First-principles data

Task: estimate the HSE06 hybrid DFT result for BBiF₄Zn₂ (No. 82).
Answer: calculated least direct gap 2.32 eV and density 4.16 g/cm³

Q: What does HSE06 hybrid DFT give for MgTe (No. 216)?
A: The calculated band gap is 3.3 eV.
In the lab, it shows a band gap of 3.6 eV.

Q: What does r2SCAN meta-GGA give for B₆IrMo₂ (No. 63)?
A: The calculated band gap is 0.0 eV.

Q: What does r2SCAN meta-GGA give for Bi₂CaHfO₄Y₂ (No. 38)?
A: The calculated band gap is 0.0 eV.